According to RPBE, hcp holmium (P63/mmc) has an average volume per atom of 32.8 Å³/atom. Measurements on it find a volume of 31.12 Å³/atom (diffraction). At the BEEF-vdW level, cubic Laves phase cerium dialuminide shows a spin magnetic moment μ_S on the cerium atom of 0.95 Bohr magnetons. Experiment gives CeAl2 (Fd-3m) an ordered moment of 0.63 μB (for Ce, average ordered moment, modulated structure). At the G0W0@r2SCAN level, Y-cesium tin triiodide (based on the r²SCAN-rVV10 crystal structure) shows a calculated E_g^dir of 3.46 eV. At the HSE06+D3 level, copper(I) chromite (R-3m) shows a spin magnetic moment μ_S on the chromium atom of 2.44 Bohr magnetons. In experiments on it, the ordered moment is 2.8 μB (for Cr, give or take 0.2, the largest moment of an elliptical helix, at 5 K, by neutron diffraction, on a single crystal). At the r2SCAN+D4 level, chalcopyrite lithium indium ditelluride shows an average volume per atom of 32.9 Å³/atom. According to r2SCAN+D3, cubic CaZrO3 (Pm-3m) has an average volume per atom of 13.8 Å³/atom. Experiment gives it a volume of 12.99 Å³/atom (diffraction). According to B3LYP, orthorhombic caesium sulphate (remark: without LO-TO splitting) has a highest optical phonon frequency at Γ of 1125 cm⁻¹. At the LAK level, lead hexaferrite (P63/mmc) (using the r2SCAN+U-optimized structure) shows a calculated bandgap of 1.34 eV. In experiments on it, the band gap is 2.3 eV.